DFT results

Q: What does DFT-PBEsol give for NaGaS₂ [I4̄2d, No. 122]?
A: The magnetic moment is 0.00 μB per atom.

Q: What does DFT-r2SCAN give for LuYSc₂O₆ [Pmn2₁, No. 31]?
A: The density is 6.19 g/cm³, the energy above competing phases is 30 meV/atom and the cohesive energy is 7.19 eV/atom.

Q: What does PBEsol, fully quasi-harmonic give for Ca3Au3PbAs2 [P-62m]?
A: The mean linear thermal expansion at 300 K in the full quasi-harmonic approximation by PBEsol is 21.5 10⁻⁶/K.

Task: estimate the DFT-r2SCAN result for Li₃SmSb₂ [P3̄m1, No. 164].
Answer: density 5.23 g/cm³, energy above competing phases -19 meV/atom and states at Fermi level 0.01 per eV per atom

Q: What does DFT-r2SCAN give for Tl₂CaO₂ [R3̄m, No. 166]?
A: The hole mass in the heaviest direction is 1.12 mₑ, the density-of-states mass of the holes is 4.19 mₑ, the holes' distance to the next band at their edge is 1.12 eV and the holes' least distance to the next band, among the states near their edge is 0.72 eV.

Q: What does PET-MAD, in a cluster expansion on structures that the potential relaxed and DFT didn't give for LiYCu₂P₂ [P3̄m1, No. 164] (pair: Cu Li)?
A: The disordering temperature by a learned potential's cluster expansion is 2840 K, the share of antisites at 1000 K by a learned potential's cluster expansion is 2.6 % and the ordering energy by a learned potential's cluster expansion is 78 meV per atom.

Q: What does DFT-r2SCAN give for ScAlB₄ [P6/mmm, No. 191]?
A: The width of the clear window above the lowest plasmon is 0.00 eV, the width of the hyperbolic range of photon energy is 0.00 eV, the chroma C* is 15, the lightness L* is 57, the redness a* is 10 and the yellowness b* is -10.

Task: estimate the DFT-PBE result for BaCuAg [Pmma, No. 51].
Answer: density 6.11 g/cm³, energy above competing phases 32 meV/atom, cohesive energy 2.81 eV/atom and states at Fermi level 0.42 per eV per atom

Q: What does PBEsol, quasi-harmonic to first order give for Y₂Zn₁₇ [R3̄m, No. 166]?
A: The mean linear thermal expansion at 300 K by PBEsol is 18.7 10⁻⁶/K, the mean Grüneisen parameter at 300 K by PBEsol is 2.01 and the thermal pressure coefficient at 300 K by PBEsol is 5.27 MPa/K.

Q: What does r²SCAN+rVV10 give for PbSn₂S₃ [I4/mmm, No. 139]?
A: The density is 6.02 g/cm³, the energy above competing phases is 66 meV/atom, the cohesive energy is 3.72 eV/atom and the states at Fermi level is 0.01 per eV per atom.

Task: estimate the r²SCAN+rVV10 result for AgTaOCl4 [C2/m].
Answer: density 4.76 g/cm³, energy above competing phases 31 meV/atom and cohesive energy 4.45 eV/atom

In the lab, Ba2Si (Pnma) shows a formation enthalpy of -107 kJ/mol (powder, Knudsen effusion vapour pressures).
Task: estimate the DFT-HSE06 result for Ba2Si [Pnma].
Answer: formation energy -0.38 eV per atom

Q: What does DFT-PBEsol give for Zr₂TiN₃ [I4/mmm, No. 139]?
A: The phonon-limited resistivity at 300 K is 24.2 μΩ cm.

Q: What does DFT-r2SCAN give for ordered Ba₀.₅Sr₀.₅Bi [Pmma, No. 51]?
A: The volume is 42.8 Å³ per atom.

Q: What does a calculation of effective masses (r²SCAN on HSE06's structure, without spin-orbit coupling) give for Cs₂TlSbCl₆ [Fm3̄m, No. 225]?
A: The hole mass in the lightest direction is 0.22 mₑ, the hole mass in the heaviest direction is 0.22 mₑ, the holes' distance to the next band at their edge is 2.56 eV and the mean mass of the heavier carrier is 0.38 mₑ.

Task: estimate the isotropic Eliashberg theory in PBEsol result for Sc₂OsIr [Fm3̄m, No. 225].
Answer: superconducting temperature by isotropic Eliashberg theory 0.0 K